First-principles data

According to revPBE+D3(BJ), ordered In0.75Ga0.25Se (No. 6) (ε_[100] = -2.4%, uniaxial) has a calculated direct gap E_g,dir of 0.549 eV.
At the PBEsol level, W2IrPt (No. 25) shows a volume per atom of 14.9 Å3/atom.
At the LDA level, Sc2Ge2Se5 (P-3m1) shows a calculated direct gap E_g,dir of 0.718 eV.
At the PBEsol level, InAl3O6 (R3) (+3% biaxial strain in the (11-20) plane, other dimensions held) shows an energy relative to the unstrained structure of 23.43 meV atom⁻¹ and an average in-plane stress (tensile positive) of 12.79 GPa.
At the PET-OMat-S (machine-learned potential) level, Ge13C3 (No. 8) shows a lowest zone-center optical phonon frequency (negative if imaginary) of 47.81 cm⁻¹.
According to PBE, caesium oxide (No. 166) (ε_[1-100] = +1.5%, uniaxial) has a volume per atom of 39.5 Å3/atom. When unstrained Cs2O (R-3m) is measured, the volume is 33.10 Å³/atom (diffraction).
According to PBE, ScNbNi2 (No. 6) (ε_[001] = -3%, uniaxial) has a DOS within ~0.2 eV of E_F of 0.838 states/eV per atom, a Fermi-surface average of v_F of 1.978 10⁵ m/s, an energy relative to the unstrained structure of 2.863 meV atom⁻¹ and a σ_uniaxial (tensile > 0) of -1.737 GPa.
According to BLYP, Hg2CrGe2 (Imm2) has a DOS within ~0.2 eV of E_F of 0.319 states/eV per atom, a spin polarization near the Fermi level of 23.00 % and a largest on-site spin moment of 4.154 μB.